Simulation summary

DFT-r2SCAN gives Rh5B4 (P63/mmc, hexagonal) (-0.5% uniaxial deformation along [11-20]) an average transverse strain of 0.208 %.
r2SCANh predicts that CdHg2Zn2Te5 (Imm2, orthorhombic) has a theoretical VBM–CBM gap of 1.07 eV.
DFT-PBEsol predicts that a sheet of CoCrS2I2 (on the lattice of CoCrS2Br2) has a work function φ of 4.99 eV.
PET-MAD-S 1.6 (machine-learned potential) predicts that PbZnSeTe (P3m1, trigonal) has a volume of 33.9 Å³ per atom.
DFT-r2SCAN gives LuTaO4 (P-4m2) a volume of 11.0 Å³ per atom. When LuTaO4 (P2/c) is measured, the volume is 11.92 Å³/atom (diffraction).
DFT-PBEsol gives an atomically thin sheet of Sn3PbS2Se2 an a-axis lattice constant of 8.311 Å, a unit cell dimension b of 8.571 Å, an average nearest-neighbor distance ⟨dNN⟩ of 2.657 Å, a thickness excluding van der Waals radii of 2.838 Å, a minimum first-shell distance around Pb of 2.672 Å and a longest Pb bond length in the first coordination shell of 3.047 Å.
DFT-PBEsol predicts that Ni2Cu3 (C2/m) (-4.5% biaxial strain in the (001) plane) has a volume of 10.5 Å³ per atom.
PET-OMat-S (machine-learned potential) predicts that Pt2CuIn (P4/mmm, tetragonal) (+1% uniaxial deformation along [100]) has a volume of 15.9 Å³ per atom.